Simulation summary

| compound | space group | case | theory | remark | result | expt. |
|---|---|---|---|---|---|---|
| wurtzite MgO | P63mc | +2.25% biaxial strain in the (0001) plane, other dimensions held | DFT (PBE) | - | energy relative to the unstrained cell 10.09 meV/atom; mean in-plane stress, positive in tension 5.835 GPa | - |
| CaFe$_2$Si$_2$O$_8$ | P-3c1 | - | PBE+U | - | energy of formation -2.71 eV/atom | - |
| ordered Zr$_{0.5}$Hf$_{0.5}$O$_2$ | P-4m2 | -1% (001) biaxial strain | DFT (PBE) | - | energy relative to the unstrained cell 4.240 meV/atom; mean in-plane stress, positive in tension -5.655 GPa | - |
| Sn$_2$PbSeTe$_2$ | P2$_1$/m | - | DFT (PBE) | doubtful: the gap is so narrow that the bands may be inverted | mean electron mass 0.12 m_e | - |
| Co$_2$PdSi$_6$ | P-3m1 | - | MACE-MPA-0 (machine-learned potential) | - | energy of formation -0.39 eV/atom | - |
| HgZn$_2$SeTe$_2$ | P3m1 | -1.2% (0001) biaxial strain | PBE+D3 | - | energy relative to the unstrained cell 2.275 meV/atom; mean in-plane stress, positive in tension -1.054 GPa | - |
| ordered In$_{0.5}$GaAl$_{0.5}$O$_3$ | R3 | - | DFT (PBE) | doubtful | hole mass (harmonic mean over directions) 1.500 m_e | - |
| MnCoPd$_3$Pt$_3$ | Pmm2 | with the lattice vectors of MnCoPd$_3$Fe$_3$ | DFT (PBE) | - | mean distance to the nearest neighbour 2.655 Å; mean distance from the Pt site to its 12 nearest neighbours 2.679 Å | - |
| SrLi$_4$CTe | R3m | external pressure of 6 GPa | PET-OMat-S (machine-learned potential) | without LO-TO splitting | top optical phonon 554 cm-1 | - |
| CuSbOS | R3m | - | SevenNet-0 (machine-learned potential) | - | elastic constant C44 2.75 GPa; Poisson's ratio (Hill average) 0.421; longitudinal speed of sound in a polycrystal 3.402 km/s; transverse speed of sound in a polycrystal 1.260 km/s; elastic Debye temperature 160.8 K | - |
| FeMoPSb | P3m1 | - | WC | - | density of states at the Fermi level 0.886 states/eV per atom; mean Fermi velocity 2.390 10⁵ m/s; spin polarisation near the Fermi level -50.68 %; largest spin moment on one atom 1.134 μB | - |
| CrTiHfN3 | I4mm | - | SCAN | - | density of states within about 0.2 eV of the Fermi level 0.320 states/eV per atom; spin polarisation near the Fermi level -24.22 %; largest spin moment on one atom 2.429 μB | - |
| Fe$_2$CoNi | P4/mmm | external pressure of 7.5 GPa | SCAN | - | calculated band gap 0.00 eV | - |
| SrAgSi$_3$ | I4mm | - | DFT (PBE) | - | energy of formation -0.19 eV/atom | - |
| ZrCo6Ge6 | P6/mmm | +1% biaxial strain in the (0001) plane | PET-MAD-S 1.6 (machine-learned potential) | - | volume 13.1 Å³/atom | unstrained ZrCo6Ge6 (P6/mmm): volume 13.32 Å³/atom (diffraction) |
| TiAlCo$_4$ | F-43m | - | DFT (PBE) | - | density 7.113 g/cm³; mean distance to the nearest neighbour 2.469 Å; lattice constant a 6.619 Å; mean distance from the Al site to its 16 nearest neighbours 2.774 Å | - |
| GeHfCSn | R3m | at 1 GPa | rSCAN | - | density of states within about 0.2 eV of the Fermi level 0.358 states/eV per atom; mean Fermi velocity 7.700 10⁵ m/s | - |
| ScTaO$_4$ (scandium orthotantalate) | Cmmm | -2.4% (001) biaxial strain | DFT (PBE) | - | lowest optical phonon at the zone centre (negative if imaginary) -71.27 cm⁻¹; mean electronic relative permittivity 5.322 | - |
| ordered Ge$_{0.125}$Si$_{0.875}$ | P-43m | -3.6% (001) biaxial strain | DFT (PBE) | - | volume 19.9 Å³/atom | - |
| B2NP | P3m1 | - | DFT (PBE) | - | hole mass (harmonic mean over directions) 0.326 m_e; shear modulus (Hill average) 184.1 GPa; Young's modulus (Hill average) 429.1 GPa; elastic constant C11 441.8 GPa; elastic constant C12 95.40 GPa | - |
| HfZrSn4S12 | - | sheet, +1% uniaxial strain along a shortest lattice vector | DFT (PBE) | - | hole mass (harmonic mean over directions) 0.404 m_e; energy relative to the unstrained cell 0.712 meV/atom; uniaxial stress, positive in tension 0.673 N/m | - |
| Ta2MoCN2 | #38 | - | PET-OMat-S (machine-learned potential) | without LO-TO splitting | top optical phonon 735 cm-1 | - |
| PbSiSe3 | R3m | - | rev-vdW-DF2 | - | volume 25.3 Å³/atom | - |
| rocksalt yttrium monoarsenide | - | - | DFT-LDA | - | volume 23.2 Å³/atom | volume 24.21 Å³/atom (diffraction) |